First-principles data

PBEsol predicts that a (110)-oriented film of PdAsSe (thickness ~9 Å, Te replacing the outermost Se atoms) has a WF of 4.79 eV. LDA predicts that a neutral In vacancy (V<sub>In</sub>) in ScInAl<sub>2</sub>O<sub>6</sub> (#146) (40 atoms per supercell, pure elements as reference) (remark: doubtful: it includes the strain energy of another functional's geometry) has an E<sub>form</sub> of 8.45 eV. PW91 gives the (110) surface of NbO2 (I41/a) (6.9 Å film) a calculated band gap E<sub>g</sub> of 0.00 eV. As measured, NbO2 (distorted rutile, body-centred tetragonal, I41/a) has a band gap of 0.85 eV (film, optical absorption). PBE+D3(BJ) predicts that a B atom occupying a Si lattice site (B<sub>Si</sub>) in silicon(IV) selenide (#72) (8.33% B-doped) has a lattice constant a of 5.702 Å, a b lattice parameter of 9.599 Å, a c-axis length of 5.801 Å, a ⟨d⟩ from the doped site to its 4 NNs of 2.078 Å and a ΔV/V (per-atom volumes) of -1.593 %. r²SCAN+rVV10 predicts that Mn substituting for Sc (site 2 of 2) in Sc2Au2SnGe (P-4m2) (1 in 8) (remark: doubtful: the moment doesn't fit the electron count, so bands are partly filled on this k-mesh) has a total spin moment m<sub>s</sub> of the cell of 4.222 μ_B and a highest spin moment of any atom of 4.285 μ_B. PBE predicts that orthorhombic TiNiSi (Pnma) has a mean atomic volume of 13.2 Å³ per atom. Measurements on TiNiSi (Pnma) find a volume of 13.19 Å³/atom (diffraction). PET-OMat-S (machine-learned potential) gives a vanadium atom occupying a Ti lattice site (site 1 of 2) in ordered Zr<sub>0.4</sub>Ti<sub>0.6</sub>N (#166) (1/12 substitution) a substitution energy E<sub>sub</sub> of 1.60 eV. PBEsol predicts that ScHf<sub>4</sub>AlN<sub>2</sub> (#187) has a lattice constant a of 3.194 Å, a c-axis length of 14.83 Å, a volumetric mass density of 10.31 g/cm^3, an average nearest-neighbor distance ⟨d<sub>NN</sub>⟩ of 2.440 Å and an average distance from Hf to its 3 nearest neighbors of 2.236 Å.